{"formula": "hexagonal ScCuSi", "sg": "P63/mmc, No. 194", "case": "ε_biax = -0.8% in the (0001) plane", "xc": "DFT (PBEsol)", "atomic volume [Å³ per atom]": 15.3}
{"formula": "trigonal TiTa2SiC4", "sg": "P3m1, No. 156", "xc": "SevenNet-0 (machine-learned potential)", "shear modulus (VRH average) [GPa]": 49.93, "E_VRH [GPa]": 138.6, "stiffness matrix element C11 [GPa]": 289.3, "stiffness matrix element C12 [GPa]": 167.1, "stiffness matrix element C13 [GPa]": 159.3, "stiffness matrix element C33 [GPa]": 302.6}
{"formula": "Sn", "sg": "Cmcm", "xc": "DFT (PBEsol)", "remark": "without LO-TO splitting", "highest optical phonon frequency at Γ [1/cm]": 202, "expt.": "Sn (beta-Sn, body-centred tetragonal, I41/amd): highest zone-centre phonon 125.1 cm⁻¹ (300 K, Raman scattering)"}
{"formula": "triclinic Sr2TlInBr2Cl4", "sg": "P1, No. 1", "xc": "MACE-MPA-0 (machine-learned potential)", "polycrystalline transverse sound velocity [km/s]": 1.309, "ΘD (elastic) [K]": 131.3}
{"formula": "tetragonal B2NP", "sg": "P-4m2, No. 115", "xc": "DFT (PBEsol)", "stiffness matrix element C13 [GPa]": 126.2, "stiffness matrix element C33 [GPa]": 477.6, "stiffness matrix element C44 [GPa]": 238.7, "Poisson's ratio (Voigt–Reuss–Hill average)": 0.157, "Vickers hardness predicted by an empirical model [GPa]": 31.95, "longitudinal wave speed cL in a polycrystal [km/s]": 12.66}
{"formula": "hexagonal CaNbB4", "sg": "P6/mmm, No. 191", "xc": "r²SCAN-L", "atomic volume [Å³ per atom]": 10.4}
{"formula": "tetragonal Zr4PdHg", "sg": "P4/mmm, No. 123", "xc": "r²SCAN+SOC", "atomic volume [Å³ per atom]": 21.2}
{"formula": "tetragonal ordered Mg0.5Zn0.5S", "sg": "I41/amd, No. 141", "xc": "B3PW91", "calculated lowest direct bandgap [eV]": 2.720}
{"formula": "monoclinic Mg6S2Te3Se", "sg": "Cm, No. 8", "xc": "DFT (PBEsol)", "density [g/cm³]": 3.292, "mean nearest-neighbour distance [Å]": 2.575, "cell length a [Å]": 22.44, "length of lattice vector b [Å]": 4.302, "lattice constant c [Å]": 7.433, "cell angle beta (conventional cell) [degrees]": 109.2}
{"formula": "Al4PAs2Sb", "sg": "P-42m", "xc": "DFT (PBEsol)", "formation energy from the elements [eV atom⁻¹]": -0.36}
{"formula": "rhombohedral Ta2V2C3", "sg": "R3m, No. 160", "xc": "hybrid DFT (HSE06)", "density of states within about 0.2 eV of the Fermi energy [states/eV per atom]": 0.234}
{"formula": "LaRhTe", "sg": "F-43m", "xc": "DFT (PBEsol)", "incompressibility [GPa]": 99}
{"formula": "AlBiO3", "sg": "C2/m", "case": "+2% biaxial strain in the (001) plane, other dimensions held", "xc": "DFT-LDA", "strain energy [meV atom⁻¹]": 8.361, "mean in-plane stress σ∥ (positive = tensile) [GPa]": 5.359}
{"formula": "orthorhombic ordered In0.5Al0.5P0.75Sb0.25", "sg": "Pmm2, No. 25", "xc": "hybrid DFT (HSE06)", "calculated band-gap energy [eV]": 1.03}
{"formula": "orthorhombic ScWO4", "sg": "Cmmm, No. 65", "xc": "DFT (PBEsol)", "formation energy from the elements [eV atom⁻¹]": -2.69}
{"formula": "Zr4CN", "sg": "I-4m2", "xc": "DFT (r2SCAN)", "ρ0 × λ (∥ c) [10⁻¹⁶ Ω m²]": 17.15}